Simulation summary

B2Cs2F8Rb2Te in R-3m by HSE06 → theoretical band-gap energy 3.19 eV
FO11PW3 in P1 by HSE06+D3 → theoretical band-gap energy 2.71 eV
CaCdF6Sr in P-3m1 by HSE06 → theoretical band-gap energy 6.01 eV
Nb7Ni3O20 in Cmmm by r2SCAN → theoretical band-gap energy 0.00 eV
Mo8Nb4Pd7S16Se8 in R3m by r2SCAN → theoretical band-gap energy 0.00 eV
Ra3H in P6322 by r2SCAN → theoretical band-gap energy 0.00 eV
IKMn15Se15 in Cm by HSE06 → theoretical band-gap energy 2.89 eV
Li5Ag3Be4F16·4H2O in P1 by HSE06 → theoretical band-gap energy 4.36 eV
CdZn4Se5 in I-4 by HSE06 → theoretical band-gap energy 2.24 eV; vs observed: Cd0.2Zn0.8Se (alloy, zincblende, F-43m): band gap = 2.37 eV (film, 300 K, spectroscopic ellipsometry)
TiOs3Al2 in P-3m1 by r2SCAN → theoretical band-gap energy 0.00 eV
AuK5Se2 in I4/mcm by HSE06 → theoretical band-gap energy 0.00 eV
Ba2Ge4KLiTe in P-42m by DD-r2SCANH with spin-orbit coupling → theoretical band-gap energy 1.54 eV
CuC2NH2Br in P-1 by r2SCAN+D4 → theoretical band-gap energy 1.04 eV
Hf4S12Sc2Sr in P-31m by DD-RSH-CAM with spin-orbit coupling → theoretical band-gap energy 2.73 eV
InNiSb in F-43m by r2SCAN → theoretical band-gap energy 0.00 eV
Be8Ge15N32PbZn8 in P-4 by B3LYP → theoretical band-gap energy 3.52 eV
Ni2GeTe in R3m by r2SCAN → theoretical band-gap energy 0.00 eV
BrI4Pb2Rb in P21/c by HSE06 → theoretical band-gap energy 3.30 eV
AlLiO4Si in I-4 by r2SCAN → theoretical band-gap energy 6.09 eV
PtSeS in P3m1 by HSE06 → theoretical band-gap energy 0.55 eV
Cu4Zr6N6Se5 in R-3m by r2SCAN → theoretical band-gap energy 0.00 eV
AlNbRe2 in Fm-3m by r2SCAN → theoretical band-gap energy 0.00 eV
NaLaBiScO6 in Pc by r2SCAN → theoretical band-gap energy 2.55 eV
SiC in Pnma by r2SCAN → theoretical band-gap energy 2.80 eV; vs observed: SiC (6H, P63mc): band gap = 3.02 eV
KLa2NaO8TiV in P4mm by HSE06 → theoretical band-gap energy 2.65 eV
Li2S3Te in P21/c by HSE06 → theoretical band-gap energy 1.80 eV; vs observed: optical gap = 1.95 eV (at an unstated temperature, from the optical absorption spectrum)
O4Sn3 in P21/c by HSE06 → theoretical band-gap energy 2.15 eV; vs observed: O4Sn3 (phase not stated): band gap = 2.9 eV (approximate value)
Cl5Cu2Li2NaSi4Sr8 in R-3m by HSEsol → theoretical band-gap energy 0.35 eV
Li8P2Se in Immm by HSE06 → theoretical band-gap energy 2.19 eV
GeSe in Cc by HSE06 → theoretical band-gap energy 0.97 eV; vs observed: GeSe (Pnma): band gap = 1.0 eV (single crystal, optical absorption)
NaSbSe2 in C2/c by DD-r2SCANH with spin-orbit coupling → theoretical band-gap energy 0.94 eV; vs observed: NaSbSe2 (Fm-3m): band gap = 1.3 eV (298 K, approximate)
Ir4Li3Te12Zr2 in Pm by r2SCAN+rVV10 → theoretical band-gap energy 0.00 eV